At the LDA level, YCd4SbO4 (space group P4/mmm, No. 123) shows a bulk modulus of 95 GPa. At the rVV10 level, SbNiS3 (space group C2/m, No. 12) shows a bulk modulus of 61 GPa. According to SevenNet-0+D3(BJ) (machine-learned potential), ScCu2InO4 (space group C2/m, No. 12) has a bulk modulus of 132 GPa. According to PET-OMat-S (machine-learned potential), AgSbS2 (space group R3m) has a bulk modulus of 54 GPa. At the r2SCAN level, NiH (space group Fm-3m, No. 225) shows a bulk modulus of 220 GPa. Experiment gives it a bulk modulus of 191 GPa (gamma2, fcc metal lattice with octahedral H (rocksalt), powder, 300 K, x-ray diffraction equation of state). According to PET-OMat-S+D3(BJ) (machine-learned potential), Zn7S5Se2 (space group R3m, No. 160) has a bulk modulus of 72 GPa. At the PET-OMAD-S (machine-learned potential) level, TaTiCN (space group P3m1, No. 156) shows a bulk modulus of 275 GPa. According to LDA, cubic WC has a bulk modulus of 409 GPa. In experiments on WC (P-6m2), the bulk modulus is 384 GPa (multi-anvil XRD equation of state). At the PET-OMat-S (machine-learned potential) level, half-Heusler LaPtBi (space group F-43m) shows a bulk modulus of 78 GPa. According to PBE, TlInPAs (space group Pmm2, No. 25) has a bulk modulus of 47 GPa. According to PBE, VMoC2 (space group P4/mmm, No. 123) (at the lattice parameters of VNbC2) has a bulk modulus of 258 GPa. At the PET-OMAD-S (machine-learned potential) level, HfTa (space group Cmmm, No. 65) (at the lattice parameters of TiTa) shows a bulk modulus of 210 GPa. According to PBE, TiSiO4 (space group Cmmm, No. 65) has a bulk modulus of 236 GPa. At the PBE level, AgYS2 (space group R-3m, No. 166) shows a bulk modulus of 64 GPa. According to r²SCAN+SOC, wurtzite InSb (space group P6_3mc, No. 186) (from an initial WZ structure) has a bulk modulus of 43 GPa. As measured, InSb (zincblende, F-43m) has a bulk modulus of 47 GPa. According to SevenNet-0 (machine-learned potential), HfMoO4 (space group P2_1/c, No. 14) has a bulk modulus of 179 GPa. According to MACE-MPA-0 (machine-learned potential), SnAl4 (space group I4/mmm, No. 139) has a bulk modulus of 59 GPa. At the MACE-MPA-0 (machine-learned potential) level, Ru4GeSi3 (space group R3, No. 146) shows a bulk modulus of 171 GPa. At the MACE-MPA-0 (machine-learned potential) level, wurtzite GaN (space group P6_3mc, No. 186) (at the lattice parameters of AlN) shows a bulk modulus of 226 GPa. Experimentally, unstrained GaN (wurtzite, P63mc) has a bulk modulus of 210 GPa (Brillouin scattering). At the PET-OMat-S (machine-learned potential) level, IrCo2Ni (space group Pmm2, No. 25) shows a bulk modulus of 197 GPa. At the MACE-MPA-0 (machine-learned potential) level, Hf3Si3N8 (space group C2, No. 5) shows a bulk modulus of 167 GPa. At the PET-OMat-S (machine-learned potential) level, Y2Pd2SiTe (space group R3m, No. 160) shows a bulk modulus of 79 GPa. According to GFN1-xTB (tight binding), SnGe (space group F-43m) has a bulk modulus of 65 GPa. According to LDA, fcc Au has a bulk modulus of 193 GPa. In experiments on it, the bulk modulus is 180 GPa (fcc).